Simulation summary

| compound | space group | case | method | result | measured |
|---|---|---|---|---|---|
| AcNi$_2$As$_2$ | P4/nmm | - | r2SCAN meta-GGA | formation energy from the elements -0.86 eV per atom | - |
| CuZnGaSi$_3$S$_3$ | C2/m | - | HSE06 hybrid DFT | calculated direct band gap 0.49 eV | - |
| Ca$_5$Pd$_2$Au | I4/mcm | - | r2SCAN meta-GGA | formation energy from the elements -0.64 eV per atom | - |
| BaAuSi (11$\bar{2}$4) | P6$_3$/mmc | - | r2SCAN meta-GGA | E$_{vac}$ − E$_F$ 3.00 eV | - |
| La$_4$Pt$_2$ThTe$_8$ | I$\bar{4}$ | - | r2SCAN+rVV10 | formation energy from the elements -1.53 eV per atom | - |
| zinc-blende GaN | - | - | HSE06+D3 | formation energy from the elements -0.65 eV per atom | GaN (P63mc): formation enthalpy -160 kJ/mol, or -0.81 eV/atom (298 K, thermochemical tables) |
| BeCrO4 | P3121 | - | r2SCAN+rVV10 | G 27 GPa; Young's modulus E 63 GPa | - |
| ordered ZnTe$_{0.75}$Se$_{0.25}$ | P$\bar{4}$3m | - | r2SCAN+rVV10 | crystal density 5.63 g/cc; formation energy with respect to competing phases 18 meV per atom; cohesive energy (E$_{coh}$) 2.71 eV per atom | - |
| SnF2 | Pbcn | - | DD-RSH-CAM with spin-orbit coupling | calculated band gap E$_g$ 5.53 eV | - |
| Cu$_2$HgGa (001) | P4/nmm | - | r2SCAN meta-GGA | surface formation energy 0.47 J/m^2 | - |
| Ag$_3$Zn$_2$TaO$_6$ (13$\bar{1}$) | C2/m | - | r2SCAN meta-GGA | surface formation energy 0.73 J/m^2 | - |
| Y$_5$Sn$_4$ | Pnma | - | DFT (PBEsol) | magnetic moment 0.00 Bohr magnetons per atom | - |
| Zr4AsN3 | P63/mmc | - | r2SCAN meta-GGA | crystal density 7.22 g/cc; formation energy with respect to competing phases 96 meV per atom; cohesive energy (E$_{coh}$) 6.70 eV per atom; N(E$_F$) 0.19 per eV per atom | - |
| HfMoC$_2$ | P6$_3$/mmc | - | r2SCAN meta-GGA | crystal density 11.08 g/cc; cohesive energy (E$_{coh}$) 7.44 eV per atom; N(E$_F$) 0.028 per eV per atom | - |
| RbBiO$_3$ | Pnma | - | r2SCAN meta-GGA | G 18 GPa; Young's modulus E 47 GPa | - |
| Y$_2$TeO$_6$ | P321 | He$_\text{i}$ center | r2SCAN meta-GGA | single-atom helium binding energy in the host -0.66 eV; ΔV$_{rel}$(He_i) 1.7 Å3; change in total magnetic moment of the cell on adding one He atom 0.00 Bohr magnetons | - |